Calculated properties

Within r2SCAN, LiScS2 in R3m is found to have an atomic volume of 19.8 Å3/atom.
Within MS0, ScHfTi2Sb2 in I4mm is found to have an atomic volume of 20.3 Å3/atom.
V2B3 in Cmcm (+2% uniaxial strain along [100]) was studied in r2SCAN, where its atomic volume equals 8.3 Å3/atom. As measured, unstrained V2B3 (Cmcm) has a volume of 8.41 Å³/atom (diffraction).
skippenite (Bi2Se2Te) in R-3m was studied in SCAN+rVV10, where its atomic volume equals 30.6 Å3/atom. Measurements on Bi2Se2Te (R-3m) find a volume of 29.43 Å³/atom (diffraction).